- SiO2 (C2221), at 6 GPa: PET-OMAD-S (machine-learned potential) (remark: without LO-TO splitting) highest zone-center phonon frequency 1256 cm-1; vs lab value: SiO2 (P42/mnm) at ambient pressure: highest zone-centre phonon = 966.2 cm⁻¹ (Raman)
- ordered Si0.5Ge0.5 (P3m1, trigonal): GFN1-xTB (tight binding) (remark: without LO-TO splitting) highest zone-center phonon frequency 434 cm-1; vs lab value: Si0.5Ge0.5 (diamond-type random alloy, Fd-3m): highest zone-centre phonon = 490 cm⁻¹ (film, 300 K, Raman scattering)
- NbFe2In (Fm-3m, cubic), (110)-plane biaxial strain: +2%: DFT (PBEsol) (remark: without LO-TO splitting) highest zone-center phonon frequency 253 cm-1
- B2NP (P-4m2), at 6 GPa: DFT (PBEsol) (remark: without LO-TO splitting) highest zone-center phonon frequency 996 cm-1
- BaPt4Mg (F-43m, cubic): PET-OMat-S (machine-learned potential) (remark: without LO-TO splitting) highest zone-center phonon frequency 192 cm-1
- HgHf2Ti (P4/mmm, tetragonal): WC (remark: without LO-TO splitting) highest zone-center phonon frequency 244 cm-1
- Cs2AgRhF6 (Fm-3m, cubic): DFT (PBEsol) (remark: without LO-TO splitting) highest zone-center phonon frequency 477 cm-1
- Pt2P3N (P21, monoclinic), under uniaxial strain of -3% in the [010] direction: DFT (r2SCAN) (remark: without LO-TO splitting) highest zone-center phonon frequency 734 cm-1
- Ba2Zn3 (R-3m, rhombohedral): hybrid DFT (HSE06) (remark: without LO-TO splitting) highest zone-center phonon frequency 125 cm-1
- Au2ZnSnS4 (I-42m, tetragonal): DFT (r2SCAN) (remark: without LO-TO splitting) highest zone-center phonon frequency 323 cm-1
- WRh3 (P63/mmc): DFT (r2SCAN) (remark: without LO-TO splitting) highest zone-center phonon frequency 251 cm-1
- 3R-NbS2 (R3m), +0.75% shear strain between [11-20] and [1-100]: r2SCAN+D3(BJ) (remark: without LO-TO splitting) highest zone-center phonon frequency 392 cm-1; vs lab value: unstrained NbS2 (3-layer polytype, R3m): highest zone-centre phonon = 450 cm⁻¹ (Raman spectroscopy)
- B2 FeV: PET-OMat-S (machine-learned potential) (remark: without LO-TO splitting) highest zone-center phonon frequency 203 cm-1
- potassium azide (KN3) (R-3m, rhombohedral): PET-MAD-S 1.6 (machine-learned potential) (remark: without LO-TO splitting) highest zone-center phonon frequency 2181 cm-1; vs lab value: KN3 (I4/mcm): highest zone-centre phonon = 2030 cm⁻¹ (powder, IR spectroscopy)
- ordered HgSe0.4Te0.6 (R3m, rhombohedral), under uniaxial strain of +1.5% in the [1-100] direction: Stillinger-Weber (force field) (remark: without LO-TO splitting) highest zone-center phonon frequency 205 cm-1
- Rb2YScS4 (P-3m1): DFT (r2SCAN) (remark: without LO-TO splitting) highest zone-center phonon frequency 343 cm-1